{"formula": "orthorhombic BeCdSe₂", "sg": "#26", "case": "Br_{Se} (site 1 of 2), 1/16 substitution", "xc": "LDA", "remark": "doubtful: it includes the strain energy of another functional's geometry", "ΔE_sub [eV]": 1.32}
{"formula": "trigonal Mo₂CrRuN₄", "sg": "#164", "xc": "HISS", "calculated Eg [eV]": 0.00}
{"formula": "hexagonal NaBeP", "sg": "#194", "case": "(112̄0) face, 3.7 Å thick film", "xc": "SOGGA", "electron affinity [eV]": 2.33}
{"formula": "Ba2GaAsO", "sg": "P-1", "case": "neutral As vacancy, 30-atom cell", "xc": "GGA-PBEsol", "remark": "doubtful: the moment doesn't fit the electron count, so bands are partly filled on this k-mesh", "cell spin magnetic moment [μB]": 0.660, "largest local spin magnetic moment μ_spin [μB]": 0.013}
{"formula": "trigonal Cs₂SnCl₆", "sg": "#164", "case": "Snᵢ (q = 0), 27-atom simulation cell", "xc": "HISS", "calculated width of the largest electronic gap close to EF [eV]": 3.199, "calculated energy of the lowest unoccupied state relative to the highest occupied state [eV]": 3.199, "experiment": "undoped Cs2SnCl6 (Fm-3m): optical gap = 4.39 eV (powder, UV-vis absorption edge)"}
{"formula": "rhombohedral Zr₂InC", "sg": "#166", "case": "Ag_{In}, 1/7 substitution", "xc": "r²SCAN", "electronic DOS in a window of about ±0.4 eV centered on the Fermi energy [states/eV per atom]": 0.378}
{"formula": "cubic Y₃AlO", "sg": "#221", "case": "La_{Y}, 1/24 substitution", "xc": "PET-MAD-S 1.6 (machine-learned potential)", "ΔE_sub [eV]": 0.14}
{"formula": "RbAuS2", "sg": "P4/mbm", "xc": "PET-OMat-S (machine-learned potential)", "volume [Å³/atom]": 28.0}
{"formula": "tetragonal LaIr₂GaGe", "sg": "#129", "case": "(100) face, 10.5 Å thick film", "xc": "GGA-PBEsol", "electronic DOS in a window of about ±0.2 eV centered on the Fermi energy [states/eV per atom]": 0.611}
{"formula": "tetragonal Sc₂Pd₂Ag", "sg": "#127", "case": "(100) face, 7.3 Å thick film", "xc": "GGA-PBEsol", "surface formation energy [J/m²]": 1.59}
{"formula": "tetragonal Np₂Pd₂In", "sg": "#127", "xc": "r²SCAN", "remark": "not the ground state", "electronic DOS in a window of about ±0.2 eV centered on the Fermi energy [states/eV per atom]": 0.746, "spin polarization near the Fermi level [%]": 35.73, "largest local spin magnetic moment μ_spin [μB]": 3.862}
{"formula": "orthorhombic V₃SiC", "sg": "#62", "case": "Vac_{Si} (q = 0), 40-atom simulation cell", "xc": "r²SCAN", "electronic DOS in a window of about ±0.4 eV centered on the Fermi energy [states/eV per atom]": 0.628}
{"formula": "monoclinic TlSO₂F", "sg": "#11", "xc": "EV93", "mh* (harmonic average over directions) [m_e]": 2.016}
{"formula": "monoclinic LaY₂Ni₄Zn₂", "sg": "#12", "case": "(010) face, 6.2 Å thick film", "xc": "vdW-DF3-opt1", "remark": "doubtful: it includes the strain energy of another functional's geometry", "surface formation energy [J/m²]": 1.54}
{"formula": "FeMn2Co3Pt4", "sg": "Amm2", "xc": "PBEsol+DMFT", "largest persistent d-electron local moment in the paramagnet [μB]": 3.812, "largest instantaneous d-electron local moment [μB]": 3.933}
{"formula": "trigonal CaMg₂AsSb", "sg": "#156", "case": "(112̄0) face, 6.7 Å thick film", "xc": "r²SCAN", "surface formation energy [J/m²]": 0.80}